Simulation summary

Task: estimate the RPBE result for a film, in (110) orientation, of titanium dioxide (TiO2) (thickness ~8 Å, Se replacing the outermost O atoms).
Answer: magnetic moment 0.16 μ_B/atom

Q: What does PBE give for tin silicide (Sn5Si7) [P3m1]?
A: The lattice constant a is 4.205 Å and the cell parameter along the c axis is 20.78 Å.

Q: What does LDA give for Mn substituting for Li in LiCd [Fd-3m] (1 in 16)?
A: The lattice constant a is 6.459 Å, the average distance from the dopant site to its 8 nearest neighbors is 2.798 Å and the ΔV_atom/V_atom is -0.797 %.

Q: What does r2SCAN give for a neutral As interstitial (As_{i}) in zinc-blende indium arsenide [F-43m] (32-atom supercell, As-rich conditions) (remark: doubtful: it includes the strain energy of another functional's geometry)?
A: The defect formation enthalpy ΔHf is 3.03 eV.

Task: estimate the MACE-MPA-0 (machine-learned potential) result for the (110) surface of Fe2PtNi [Pmmm] (4.2 Å film).
Answer: surface energy per unit area 1.73 J/m²

Q: What does r2SCAN+D3(BJ) give for InAl4Sb5 [Cm]?
A: The calculated largest gap near EF is 1.195 eV and the calculated energy of the lowest unoccupied state relative to the highest occupied state is 1.195 eV.

Q: What does PBE give for a neutral Ga-on-In antisite (Ga_{In}) in ordered ScIn0.5Ga0.5O3 [R3] (vs. pure elements, 40 atoms/cell) (remark: doubtful: it includes the strain energy of another functional's geometry)?
A: The defect formation enthalpy ΔHf is -0.90 eV.

Q: What does PBE give for NbW3Si3Ge [Pmm2]?
A: The mean atomic volume is 15.4 Å3/atom.

Q: What does PBE+D3(BJ) give for zirconium titanium tin telluride (ZrTi2SnTe8) [P2/m]?
A: The average layer spacing d_avg is 6.378 Å.

Q: What does SevenNet-0 (machine-learned potential) give for a (10-10) slab of germanium telluride (GeTe) [P63/mmc] (t_film = 7.4 Å)?
A: The surface energy per unit area is 0.19 J/m².

Q: What does HSE06@PBE give for the (10-10) surface of wurtzite InP [P63mc] (7.3 Å film)?
A: The calculated band-gap energy is 1.74 eV.
As measured, InP (P63mc) has a band gap of 1.42 eV (nanostructure, 300 K, photoluminescence).

Q: What does PBEsol give for a (110) slab of L10 NiFe [P4/mmm] (t_film = 10.7 Å)?
A: The largest atomic spin magnetic moment is 2.940 Bohr magnetons.

Q: What does PBEsol give for calcite-type strontium carbonate?
A: The average electronic part of the relative permittivity is 2.671, the isotropically averaged refractive index n(λ → ∞) is 1.634 and the linear birefringence (e-ray index minus o-ray index) is -0.175.
In experiments on SrCO3 (aragonite type, Pnma), the refractive index is 1.62 (average over the principal directions). In experiments on SrCO3 (strontianite, Pnma), the size of the birefringence is 0.148 (at 589 nm, gamma minus alpha).

Task: estimate the Stillinger-Weber (force field) result for ordered Cd0.75Zn0.25Te0.25Se0.75 [R3m].
Answer: GH 28.77 GPa, modulus of elasticity (Hill average) 73.54 GPa, max. Γ phonon freq. (computed cell) 290.8 cm⁻¹, enthalpy of mixing ΔH_mix from the P-43m end members Cd3ZnSe4 and Cd3ZnTe4 13.14 meV/atom, VRH Poisson's ratio 0.278 and isotropic aggregate VP 4.047 km/s

Task: estimate the r2SCAN+D3(BJ) result for Heusler CuAuZn2 (remark: doubtful: it includes the strain energy of another functional's geometry).
Answer: enthalpy of mixing ΔH_mix from the Pm-3m end members CuZn and AuZn 10.26 meV/atom

Q: What does PBEsol give for a (100) slab of gold bismuth telluride (AuBiTe4) [P2/m] (t_film = 5.9 Å)?
A: The work function φ is 4.96 eV.

Q: What does PBEsol give for a (111) slab of L12 TaCo3 (t_film = 8.3 Å)?
A: The work function φ is 5.00 eV.

Q: What does LDA give for a (10-10) film of SnCu (about 11 Å thick, with Pd for the outermost Sn)?
A: The average nearest-neighbour interatomic distance is 2.456 Å, the geometric thickness (center to center of the outermost atoms) is 7.436 Å and the substituent–host nearest-neighbor distance in the film is 2.533 Å.

Task: estimate the MACE-MPA-0 (machine-learned potential) result for Si substituting for P in rock-salt SnP [Fm-3m] (1 in 16).
Answer: substitution energy 0.75 eV

Q: What does vdW-DF-C09 give for the (110) surface of MoGeSi [I4mm] (6.9 Å film) (remark: doubtful: it includes the strain energy of another functional's geometry)?
A: The surface energy per unit area is 2.37 J/m².

Q: What does r2SCAN give for an atomically thin sheet of vanadium disulfide (VS2) [R-3m] (2-layer-thick film)?
A: The density of electronic states g(E) within roughly 0.2 eV on either side of the Fermi level is 0.707 states/eV per atom.

Q: What does PBE give for cobalt palladium silicide (CoPdSi2) [P21] (remark: doubtful: it includes the strain energy of another functional's geometry)?
A: The ΔHf is -0.38 eV per atom.

Task: estimate the r2SCAN result for AlIn2Ga3As6 [Cm].
Answer: mean atomic volume 24.6 Å3/atom

Task: estimate the r2SCAN result for the (101) surface of NiIn2 [I4/mcm] (10.5 Å film).
Answer: work function φ 4.28 eV